Q: What does PBE give for cubic Au2 Mg1 Y1 (space group Fm-3m)?
A: The compression modulus is 84 GPa.

Task: estimate the PBE result for monoclinic Cr1 Cs4 Pt1 Se4 (space group P21).
Answer: total magnetic moment per atom 0.00 μ_B/atom

Task: estimate the r²SCAN result for tetragonal N2 Na1 V1 (space group I-42d).
Answer: ρ_calc 3.16 g/cc and E_coh 4.73 eV atom⁻¹

Task: estimate the PBE result for tetragonal Al1 Ni2 Sb1 Zr2 (space group P-4m2).
Answer: ρ_calc 6.72 g/cc, decomposition energy (negative if stable) -20 meV atom⁻¹, E_coh 5.36 eV atom⁻¹ and DOS(E_F) 0.03 per eV per atom

Q: What does r²SCAN give for cubic Co1 Ga12 U4 (space group Im-3m)?
A: The calculated electronic band gap is 0.00 eV.

Q: What does r²SCAN+U+rVV10 give for monoclinic Br2 Cl7 Fe2 Rb3 (space group Cm)?
A: The calculated electronic band gap is 2.10 eV.

Task: estimate the PBE result for tetragonal Ba1 S4 Si1 Tl2 (space group I-42m).
Answer: ρ_calc 5.20 g/cc, decomposition energy (negative if stable) 77 meV atom⁻¹ and E_coh 3.79 eV atom⁻¹

Q: What does r²SCAN0 give for Li2O (space group Fm-3m)?
A: The calculated electronic band gap is 7.90 eV.
As measured, it has an optical gap of 6.6 eV (optical absorption).